DFT results

PBE gives 6H-zinc sulfide (biaxially strained by -1.5% in the (0001) plane) a mean electron effective mass of 0.17 electron masses. Experiment gives unstrained ZnS (hexagonal (C6v)) an electron mass of 0.28 m_e (single crystal).
r2SCAN gives orthorhombic ordered Hf₀.₅Zr₀.₅O₂ (Pmmn, No. 59) (+1.5% (001) biaxial strain, out-of-plane dimension fixed) (remark: doubtful) a hole mass (harmonic mean over directions) of 1.449 m_e.
PBE+D3(BJ) gives rhombohedral ScSb₃Se₂Te₄ (R3m, No. 160) a calculated smallest direct gap of 0.428 eV.
PBEsol gives Pb6S3Se2Te (P4/mmm) (at 0.5 GPa) a change in volume of -0.904 %.
non-SCC DFTB+LJ (tight binding) gives hexagonal boron nitride (+2% (0001) biaxial strain, out-of-plane dimension fixed) (remark: doubtful) a hole mass (harmonic mean over directions) of 1.032 m_e.
LDA gives BiCuSeO (P4/nmm) (at 16 GPa) a lowest optical phonon at the zone centre (negative if imaginary) of 70.24 cm⁻¹.
PBEsol predicts that rhombohedral dicalcium nitride (R3̄m, No. 166) (lattice parameters set to Sr₂N values) has a mean distance to the nearest neighbour of 2.506 Å and a mean distance from the Ca site to its 3 nearest neighbours of 2.506 Å.
PBEsol+D3 predicts that monoclinic Zn₄S₃O (Cm, No. 8) (biaxially strained by -2.4% in the (010) plane) has a hole mass (harmonic mean over directions) of 0.406 m_e, an energy relative to the unstrained cell of 7.826 meV/atom and a mean in-plane stress, positive in tension of -2.805 GPa.
PBEsol predicts that rhombohedral gallium phosphide (R3̄m, No. 166) (P = 4 GPa) has a mean electron effective mass of 0.26 electron masses. When GaP (F-43m) is measured, the electron mass is 0.25 m_e (n-type, cyclotron mass, B along [100], pulsed-field cyclotron resonance).
optB86b-vdW predicts that rhombohedral Ta₂CSi (R3̄m, No. 166) (remark: doubtful: it includes the strain energy of another functional's geometry) has a formation energy of -0.39 eV per atom.
PET-OMat-S (machine-learned potential) predicts that orthorhombic Co₂FeAl (Cmmm, No. 65) (Cmmm-ordered, unlike-pair fraction 67%) has a bulk modulus of 184 GPa.
WC gives monoclinic NbS₂Cl₂ (C2/m, No. 12) (-3.6% axial strain along [001] at fixed cross-section) (remark: doubtful) a mean electron effective mass of 0.85 electron masses.
PBE gives wurtzite zinc telluride (P6₃mc, No. 186) a volume of 29.5 Å³ per atom. In experiments on ZnTe (P63mc), the volume is 27.59 Å³/atom (diffraction).
PBEsol gives monoclinic Cd₃HgS₃Se (Pm, No. 6) a mean electron effective mass of 0.06 electron masses.
HSE06 gives monoclinic YSc₄InN₆ (Cm, No. 8) (strained +1.2% in shear between [010] and [001]) a calculated smallest direct gap of 1.933 eV.
WC gives Mg2CdZn3Se6 (P3m1) (-1% biaxial strain in the (11-20) plane) a hole mass (harmonic mean over directions) of 0.413 m_e, an energy relative to the unstrained cell of 1.236 meV/atom and a mean in-plane stress, positive in tension of -0.774 GPa.
r2SCAN predicts that CdCl2-type nickel chloride (biaxially strained by +1% in the (0001) plane) has a largest spin moment on one atom of 1.604 μB. In the lab, unstrained NiCl2 (R-3m) shows an ordered moment of 2.11 μB (for Ni).
r2SCAN predicts that orthorhombic ruthenium diboride (+1% uniaxial deformation along [001]) (remark: without LO-TO splitting) has a highest zone-center phonon frequency of 837 cm⁻¹.
LDA gives Sn4Ge7Si (P3m1) (+1.6% biaxial strain in the (0001) plane, other dimensions held) a density of states within about 0.4 eV of the Fermi level of 0.143 states/eV per atom and a mean in-plane stress, positive in tension of 2.212 GPa.
EAM (force field) predicts that tetragonal CoNi₂Pd (I4̄m2, No. 119) has a volume of 12.1 Å³ per atom.
HSE06@PBE predicts that orthorhombic indium(I) bromide (Cmcm, No. 63) (+2% uniaxial deformation along [100]) has a calculated band gap of 1.39 eV. In experiments on InBr (Cmcm), the band gap is 2.13 eV (an indirect exciton gap, at 2 K, by wavelength-modulated absorption, on a single crystal).
SevenNet-l3i5 (machine-learned potential) gives hexagonal LiRh (P6̄m2, No. 187) (-3% (0001) biaxial strain, out-of-plane dimension fixed) an energy relative to the unstrained cell of 34.68 meV/atom and a mean in-plane stress, positive in tension of -15.24 GPa.
LDA predicts that Chevrel phase LuMo₆S₈ (biaxially strained by +1.2% in the (0001) plane) has a lattice constant a of 8.996 Å, a lattice constant c of 11.05 Å, a density of 6.476 g/cm³, a mean distance to the nearest neighbour of 2.408 Å, a shortest distance from S to its first shell of neighbours of 2.382 Å and a longest distance from S to its first shell of neighbours of 2.592 Å. In the lab, unstrained LuMo6S8 (rhombohedral, R-3) shows a = 9.08, c = 11.15 Å (hexagonal axes).
MACE-MPA-0+D3(BJ) (machine-learned potential) gives trigonal VSnS₄ (P3m1, No. 156) a volume of 19.7 Å³ per atom.